DFT results

Y3Au3Sb4 (space group I-43d, cubic) by HSE06 => calculated least direct gap 1.12 eV, density 9.26 g/cm³, energy above competing phases -59 meV/atom [expt.: density = 9.35 g/cm³ (directly measured density)]
SrCaMnO4 (space group I4mm, tetragonal) by r²SCAN+U => calculated least direct gap 1.30 eV, calculated band gap with spin-orbit coupling 1.30 eV
In4As3P (space group P-43m) by HSE06 => calculated least direct gap 0.66 eV, calculated band gap with spin-orbit coupling 0.55 eV
Cu2O3 (space group R-3c, rhombohedral) by r²SCAN+U => calculated least direct gap 0.97 eV
GaGeO3 (space group P-31m) by r²SCANh => calculated least direct gap 4.03 eV, calculated band gap with spin-orbit coupling 3.92 eV, density 5.13 g/cm³, energy above competing phases 45 meV/atom
LiMoS2 (space group P-1, triclinic) by HSE06 => calculated least direct gap 1.65 eV
Ba2YTaO6 (space group I4/m, tetragonal) by r²SCAN0 => calculated least direct gap 6.23 eV, density 7.14 g/cm³, energy above competing phases -90 meV/atom [expt.: Ba2YTaO6 (Fm-3m): band gap = 4.6 eV (powder, diffuse reflectance)]
CdZnGe2P4 (space group I-4, tetragonal) by r²SCANh => calculated least direct gap 1.97 eV, calculated band gap with spin-orbit coupling 1.87 eV, density 4.40 g/cm³, energy above competing phases 12 meV/atom
CuBSeS (space group Cc, monoclinic) by HSE06 => calculated least direct gap 2.37 eV
Nb2O2(Se2O5)(SeO3)2 (space group Pc, monoclinic) by HSE06 => calculated least direct gap 3.71 eV
Sr2SnO4 (space group Pbam, orthorhombic) by HSE06 => calculated least direct gap 4.21 eV, calculated band gap with spin-orbit coupling 4.13 eV [expt.: Sr2SnO4 (Cmce): optical gap = 4.6 eV (roughly, at an unstated temperature, by optical absorption)]
MgCdTe2 (space group P-4m2, tetragonal) by HSE06 => calculated least direct gap 2.31 eV
HfTeO5 (space group P21/c) by HSE06 => calculated least direct gap 4.16 eV
In2Te5 (space group C2/c, monoclinic) by HSE06+D3 => calculated least direct gap 1.31 eV, density 6.42 g/cm³, energy above competing phases -2 meV/atom
Mg2ZnTe3 (space group Cc, monoclinic) by HSE06 => calculated least direct gap 2.93 eV, calculated band gap with spin-orbit coupling 2.64 eV
Ti3SnO8 (space group Cmmm, orthorhombic) by HSE06 => calculated least direct gap 3.36 eV
SnS2 (space group P2_1/c, monoclinic) by HSE06 => calculated least direct gap 3.07 eV [expt.: SnS2 (CdI2 type (C6), P-3m1): smallest direct gap = 2.88 eV (direct transition, optical absorption)]
Tl2SeBr2Cl4 (space group I4/m) by HSEsol => calculated least direct gap 3.15 eV, calculated band gap with spin-orbit coupling 2.78 eV, density 5.27 g/cm³, energy above competing phases 6 meV/atom
ZnTeO4 (space group P2/c, monoclinic) by HSE06 => calculated least direct gap 3.03 eV
Sr3Ga2P4 (space group C2/c, monoclinic) by HSE06 => calculated least direct gap 1.88 eV, calculated band gap with spin-orbit coupling 1.78 eV
BeZnGe2As4 (space group I-4, tetragonal) by r²SCANh => calculated least direct gap 1.69 eV, calculated band gap with spin-orbit coupling 1.28 eV, density 5.13 g/cm³, energy above competing phases 9 meV/atom
Cu2Al2SeS3 (space group C2) by HSE06 => calculated least direct gap 2.86 eV
Ca4NdO(BO3)3 (space group Cm, monoclinic) by HSE06 (remark: 4f levels left out) => calculated least direct gap 6.20 eV, calculated band gap with spin-orbit coupling 6.19 eV
LaCu3S3 (space group P-31m) by HSE06 => calculated least direct gap 2.52 eV, calculated band gap with spin-orbit coupling 2.24 eV, density 5.28 g/cm³, energy above competing phases 22 meV/atom